Crystal  Symmetry  System  Method  Remark  Result  observed
Pb2TeS  P-4m2  -  BLYP  without LO-TO splitting  ω_max(Γ) 172 1/cm  -
hafnium cobalt nickel silicide (Hf6CoNi3Si6)  #8  (001)-plane biaxial strain: -1.5%  GGA-PBEsol  -  D(E) averaged from about 0.4 eV below to about 0.4 eV above E_F 0.543 states/eV per atom; mean in-plane normal stress in the tension-positive convention -5.472 GPa  -
iron molybdenum arsenide (FeMoAs2)  #31  -  GGA-PBE  -  V/N 15.4 Å^3/atom  -
Al-Mn-Ni compound Al2MnNi  #123  -  r²SCAN  -  D(E) averaged from about 0.2 eV below to about 0.2 eV above E_F 0.472 states/eV per atom; mean Fermi speed 4.719 10⁵ m/s; near-E_F spin polarization 8.00 %; maximum site-projected spin moment 2.873 μ_B  -
copper niobium oxide (CuNbO3)  #148  -  r²SCAN  -  ΔE_f -2.12 eV/atom  -
W4GaSe8  F-43m  -  PET-MAD-S 1.6 (machine-learned potential)  -  G_H 48.74 GPa; Young's modulus E in the Hill approximation 124.8 GPa; elastic constant C11 149.0 GPa; elastic constant C12 67.76 GPa; elastic constant C44 55.07 GPa  -
cesium silver tantalum sulfide (Cs2AgTaS4)  #70  -  GGA-PBEsol  -  harmonic average of the effective mass of holes over crystal directions 1.591 m_0  -
hafnium(IV) oxide  #12  -  DFT-LDA  -  theoretical minimum direct energy gap 5.176 eV  HfO2 (phase not stated): smallest direct gap = 5.9 eV
elemental sulfur  #154  -  GGA-PBEsol  -  density 2.137 g/cm³; mean NN distance 2.069 angstrom; c-axis lattice parameter 4.387 angstrom; S-site bond length averaged over the 6 nearest neighbours 2.968 angstrom  S (orthorhombic F, Fddd): density = 2.08 g/cm³ (298 K)
lithium nitrate  #160  -  PBE+D3(BJ)  -  electron effective mass m* 2.64 m_0  -
boron monophosphide  #42  constrained to the BAs lattice  rev-vdW-DF2  -  incompressibility 36 GPa  unstrained BP (F-43m): bulk modulus = 169 GPa
SiGe2N4  #122  (001)-plane biaxial strain: -1.5%  HSE06@PBE  -  theoretical minimum direct energy gap 4.426 eV  -
CuTlAsCl  #156  at 2 gigapascals  DFT-LDA  doubtful  D(E) averaged from about 0.2 eV below to about 0.2 eV above E_F 0.645 states/eV per atom; mean Fermi speed 3.603 10⁵ m/s  -
gold strontium tin oxide (Au2SrSnO4)  #164  (10-10)-plane biaxial strain: +2.4%  DFT-LDA  -  c-axis lattice parameter 12.48 angstrom; density 8.272 g/cm³; mean NN distance 2.049 angstrom; shortest Sr–neighbor distance in the first coordination shell 2.418 angstrom; longest Sr bond length in the first coordination shell 2.424 angstrom; out-of-plane strain normal to (10-10) -3.587 %  -
niobium hemicarbide  #164  at 6 gigapascals  CHGNet 0.3.0 (machine-learned potential)  -  V/N 13.9 Å^3/atom  -
BaHgAsF  #129  -  r²SCAN  -  density 7.658 g/cm³; mean NN distance 2.742 angstrom; a-axis length 4.485 angstrom; Hg-site bond length averaged over the 8 nearest neighbours 2.996 angstrom  -
titanium tin oxide (TiSn3O8)  #121  -  GGA-PBE  -  V/N 11.7 Å^3/atom  -
cubic perovskite lanthanum titanium trioxide  -  (001)-plane biaxial strain: -2.4%  optB88-vdW  -  V/N 11.9 Å^3/atom  unstrained LaTiO3 (Pm-3m): volume = 12.05 Å³/atom (diffraction)
Zr-Pd-Au-Zn compound ZrPd4AuZn2  #166  at 10 gigapascals  GGA-PBE  -  a-axis length 4.417 angstrom; c-axis lattice parameter 21.64 angstrom; density 11.51 g/cm³; mean NN distance 2.670 angstrom; shortest Zr–neighbor distance in the first coordination shell 2.633 angstrom; longest Zr bond length in the first coordination shell 2.702 angstrom  -
spinel trisilicon tetranitride  -  (001)-plane biaxial strain: -0.75%  r²SCAN  -  density 4.074 g/cm³; mean NN distance 1.795 angstrom; shortest Si–neighbor distance in the first coordination shell 1.767 angstrom; longest Si bond length in the first coordination shell 1.883 angstrom; out-of-plane strain normal to (001) 0.533 %  unstrained Si3N4 (γ (cubic spinel), Fd-3m): density = 4.012 g/cm³ (polycrystal)
PdCo3Si4  Pm  -  PET-OMat-S (machine-learned potential)  -  min. optical phonon freq. at Γ (imag. as negative) 131.6 1/cm  -
gallium aluminum nitride (GaAl2N3)  #156  P3m1-type order, 33% pairs of dissimilar atoms  HSE06@PBE  -  theoretical energy gap 4.67 eV  GaAl2N3 (alloy, P63mc): band gap = 4.87 eV (film, optical transmittance and reflectance)
ilmenite-type magnesium metasilicate  -  -  rigid-ion Morse (force field)  without LO-TO splitting  ω_max(Γ) 919 1/cm  highest zone-centre phonon = 802 cm⁻¹ (powder, 293 K, Raman spectroscopy)
TaVO5  P21/m  +1.2% biaxial strain in the (001) plane  GGA-PBEsol  doubtful  electron effective mass m* 2.51 m_0  -
trigermanium tetranitride  #159  -  GGA-PBEsol  doubtful  harmonic average of the effective mass of holes over crystal directions 1.377 m_0  -
rock-salt PbTe  Fm-3m  +2.4% uniaxial strain along [001]  GGA-PBE  -  V/N 36.4 Å^3/atom  unstrained PbTe (Fm-3m): volume = 33.36 Å³/atom (120 K, diffraction)
NbO2  Pbca  -2% biaxial strain in the (001) plane  MACE-MPA-0 (machine-learned potential)  -  energy relative to the unstrained structure 8.911 meV per atom; mean in-plane normal stress in the tension-positive convention -6.178 GPa  -
titanium platinum selenide (TiPt2Se6)  #164  (0001)-plane biaxial strain: +1.2%  PBE+D3(BJ)  -  V/N 20.7 Å^3/atom  -
barium iron hafnium oxide (BaFe2HfO6)  #146  (0001)-plane biaxial strain: -2.4%  GGA-PBEsol  doubtful  harmonic average of the effective mass of holes over crystal directions 2.349 m_0  -
ordered Sc0.5Ga0.5BN2  #111  uniaxial strain ε = +0.8% along [110]  GGA-PBEsol  -  strain averaged over the two transverse directions -0.170 %  -
yttrium gallium aluminum nitride (YGaAlN3)  #8  uniaxial strain ε = +1.5% along [100]  GGA-PBE  -  a-axis length 5.944 angstrom; unit-cell edge length b 10.19 angstrom; c-axis lattice parameter 5.207 angstrom; density 4.793 g/cm³; mean NN distance 1.984 angstrom; shortest Ga–neighbor distance in the first coordination shell 1.952 angstrom  -
Au-Li compound AuLi3  #123  -  GGA-PBEsol  -  density 4.709 g/cm³; mean NN distance 2.551 angstrom; a-axis length 2.715 angstrom; c-axis lattice parameter 10.42 angstrom; mean first-shell distance ⟨R⟩ for the Li site 2.660 angstrom  -